First-principles data

compound  space group  system  experiment  theory  remark  result
cubic Ge<sub>5</sub>SiN<sub>8</sub>  F-43m, #216  [111] axis strained uniaxially by +3%  -  PBE+D3(BJ)  doubtful  direction-averaged hole mass m<sub>h</sub> (harmonic mean) 1.000 m₀
Cu2O  Pn-3m  +0.8% biaxial strain in the (110) plane  unstrained Cu2O (cuprite, Pn-3m): highest zone-centre phonon = 605 cm⁻¹ (single crystal, infrared reflectance with Kramers-Kronig transformation)  PET-MAD-S 1.6 (machine-learned potential)  without LO-TO splitting  highest phonon wavenumber at q = 0 (without LO–TO splitting) 662 1/cm
trigonal GeTiO<sub>4</sub>  P-3m1, #164  [11-20] axis strained uniaxially by +0.75%  -  MACE-MPA-0 (machine-learned potential)  -  energy relative to the unstrained structure 0.215 meV/atom; σ<sub>uniaxial</sub> (tensile > 0) 0.394 GPa
nickeline (NiAs)  P63/mmc  -  -  r2SCAN meta-GGA  -  density of states within about 0.2 eV of the Fermi energy 0.481 states/eV per atom; avg. Fermi velocity v<sub>F</sub> 5.959 10⁵ m/s
YCoO3  R-3c  -  -  TPSS  doubtful  direction-averaged hole mass m<sub>h</sub> (harmonic mean) 2.600 m₀
orthorhombic Ti<sub>4</sub>VCN<sub>4</sub>  Immm, #71  (001)-plane biaxial strain: +1.6%, cell clamped out of plane  -  r2SCAN meta-GGA  -  density of states within about 0.2 eV of the Fermi energy 0.491 states/eV per atom; energy relative to the unstrained structure 10.15 meV/atom; average in-plane normal stress (+ tensile, − compressive) 10.72 GPa
cubic MnW<sub>2</sub>Si  Fm-3m, #225  -  -  MACE-MPA-0 (machine-learned potential)  not the ground state; without LO-TO splitting  highest phonon wavenumber at q = 0 (without LO–TO splitting) 277 1/cm
HgCd  R-3m  -  -  DFT-LDA  -  cell volume per atom 21.3 Å³ per atom
cubic PbCaTiZrO<sub>6</sub>  F-43m, #216  -  -  MACE-MPA-0 (machine-learned potential)  without LO-TO splitting  highest phonon wavenumber at q = 0 (without LO–TO splitting) 822 1/cm
PdCoSi  Pm  -  -  SevenNet-0 (machine-learned potential)  -  modulus of rigidity (Hill average) 42.67 GPa; polycrystalline Young's modulus (Hill) 119.0 GPa; isotropic Poisson ratio (VRH) 0.395; speed of sound (longitudinal, polycrystalline) 5.408 km s⁻¹; transverse acoustic velocity v<sub>T</sub> in polycrystalline form 2.256 km s⁻¹; θ<sub>D</sub>^el 325.1 K
orthorhombic Ta<sub>2</sub>S<sub>5</sub>  Pmmn, #59  -  -  DFT (PBE)  -  CBM effective mass 1.06 m₀
trigonal HfRu<sub>2</sub>N<sub>3</sub>  P-3m1, #164  -  -  PBE+rVV10L  -  E<sub>form</sub> -0.27 eV per atom
tetragonal InBP<sub>2</sub>  P-4m2, #115  (001)-plane biaxial strain: +3%, cell clamped out of plane  -  DFT (PBE)  -  energy relative to the unstrained structure 18.41 meV/atom; average in-plane normal stress (+ tensile, − compressive) 5.344 GPa
tetragonal Pb<sub>2</sub>ZrHfO<sub>6</sub>  P4mm, #99  -  -  SevenNet-l3i5 (machine-learned potential)  -  energy relative to the Cm phase 8.22 meV/atom
rhombohedral Cd  R-3m, #166  -  -  r2SCAN+D3(BJ)  -  density of states within about 0.2 eV of the Fermi energy 0.330 states/eV per atom
tetragonal CoCu<sub>2</sub>Al  P4/mmm, #123  cell parameters taken from RuCu<sub>2</sub>Al  -  DFT (PBE)  -  magnetization M 0.35 μ_B/atom
trigonal Pb<sub>3</sub>Zn<sub>3</sub>SSe<sub>5</sub>  P3m1, #156  -  -  PET-OMAD-S (machine-learned potential)  -  lowest zone-center optical phonon frequency (negative if imaginary) -25.52 1/cm
monoclinic PbSeO<sub>3</sub>  P2<sub>1</sub>/m, #11  -  band gap = 3.17 eV  HSE06@PBE  -  theoretical E<sub>g</sub>^dir 3.904 eV
trigonal Cd<sub>6</sub>S<sub>5</sub>Se  P3m1, #156  -  -  PET-MAD-S 1.6 (machine-learned potential)  -  cell volume per atom 25.9 Å³ per atom
orthorhombic Zn<sub>3</sub>WN<sub>4</sub>  Pmc2<sub>1</sub>, #26  -  -  GLLB-SC  -  CBM effective mass 0.94 m₀
Cd5S4Se  Cm  -  -  DFT (PBEsol)  -  CBM effective mass 0.10 m₀
chalcopyrite CdGeAs<sub>2</sub>  -  -  -  r2SCAN meta-GGA  -  cell volume per atom 25.3 Å³ per atom
tetragonal Pb<sub>2</sub>HfTiO<sub>6</sub>  P4/mmm, #123  at a pressure of 6 GPa  -  DFT (PBEsol)  -  relative change in volume ΔV/V<sub>0</sub> -3.012 %
rhombohedral Ca<sub>3</sub>AsPO<sub>8</sub>  R3m, #160  [11-20] axis strained uniaxially by +1%  -  HSE06@PBE  -  theoretical E<sub>g</sub> 6.38 eV
cubic VSi<sub>3</sub>  Pm-3n, #223  -  -  PW91  -  magnetization M 0.32 μ_B/atom
W3ReS2Se6  P3m1  -  -  GFN1-xTB (tight binding)  doubtful: it relaxed to a cell whose proportions differ from the given one's by over 8%; without LO-TO splitting  highest phonon wavenumber at q = 0 (without LO–TO splitting) 412 1/cm
rhombohedral BiScO<sub>3</sub>  R3c, #161  -  -  PW91  doubtful: it includes the strain energy of another functional's geometry  E<sub>form</sub> -2.39 eV per atom
hexagonal SiC  P-6m2, #187  (0001) plane strained biaxially by +1.2%  unstrained SiC (R3m): volume = 10.33 Å³/atom (diffraction)  r2SCAN+rVV10  -  cell volume per atom 14.3 Å³ per atom
tetragonal TaSbO<sub>5</sub>  I4mm, #107  -  -  DFT (PBEsol)  -  CBM effective mass 0.98 m₀
HfTaSn<sub>2</sub>S<sub>8</sub>  -  two-dimensional crystal, biaxial strain ε<sub>∥</sub> = -0.75%  -  DFT (PBEsol)  -  nearest-neighbor distance averaged over all atoms 2.497 Å; distance between the outermost atomic planes 3.046 Å; shortest Hf–neighbor distance in the first coordination shell 2.521 Å; d<sub>max</sub> from Hf to its first coordination shell 2.562 Å
trigonal Mg<sub>3</sub>H<sub>4</sub>O<sub>5</sub>  P-3m1, #164  [1-100] axis strained uniaxially by -2%  -  r2SCAN+D3(BJ)  -  average transverse strain 0.415 %
orthorhombic HfSi<sub>2</sub>O<sub>6</sub>  C222, #21  -  -  PET-MAD-S 1.6+D3(BJ) (machine-learned potential)  -  cell volume per atom 16.7 Å³ per atom